Simulation summary

| Formula | Space group | System | Functional | Result | experiment |
|---|---|---|---|---|---|
| CdSc2O4 | Fd-3m, cubic | - | PBE | calculated band gap 2.79 eV | - |
| FeAuI4 | I-4, tetragonal | - | r2SCAN | magnetic moment 0.00 μB per atom | - |
| KLi(N3)2 | C2 | - | r2SCAN | magnetic moment 0.00 μB per atom | - |
| Mn2Os | Pnma, orthorhombic | - | r2SCAN | volume 13.6 Å³ per atom | - |
| CsCu3CdF12 | R-3m, rhombohedral | double counting: following, kelvin: 600 | PBEsol+DMFT at 600 K | magnetic ions' share of the states at the poorer edge of the gap by DMFT, taken as 0 if there is no gap or a wide band sets it 27 % | - |
| Ga2Te3 (gallium sesquitelluride) | Cc, monoclinic | - | HSEsol | volume 30.6 Å³ per atom | - |
| SrTiGeO5 | C2/c, monoclinic | - | r2SCAN | volume 12.8 Å³ per atom | SrTiGeO5 (P21/c): volume 12.75 Å³/atom (diffraction) |
| Bi4GeTe7 | P-3m1 | - | r²SCAN+D4 | density 7.36 g/cm³; energy above competing phases 15 meV/atom | density 7.61 g/cm³ (hexagonal) |
| cubic perovskite AgNiF3 | - | transition: Néel | r²SCAN+U fit to orders, mean field | mean-field Néel temperature by the fit to orders 303 K | - |
| Cu2CoCl6 | Pnnm, orthorhombic | - | r²SCAN+rVV10 | formation energy -0.86 eV per atom | - |
| Eu2MgH6 | P-3m1, trigonal | - | r2SCAN | density 5.44 g/cm³; energy above competing phases 7 meV/atom; cohesive energy 2.78 eV/atom | - |
| SrO (strontium monoxide) | Imm2, orthorhombic | - | r2SCAN | formation energy -2.77 eV per atom | SrO (Fm-3m): formation enthalpy -592 kJ/mol (298 K) |
| ThSiO4 | I41/amd | - | r²SCAN+U+rVV10 | magnetic moment 0.00 μB per atom | - |
| ThIrSi | I4_1md, tetragonal | - | PBE | volume 21.1 Å³ per atom | - |
| NaGeReO6 | P312, trigonal | - | r2SCAN | formation energy -1.73 eV per atom | - |
| NbTe2IBr5 | P-1 | - | r²SCAN+rVV10 | density 4.83 g/cm³; energy above competing phases 46 meV/atom | - |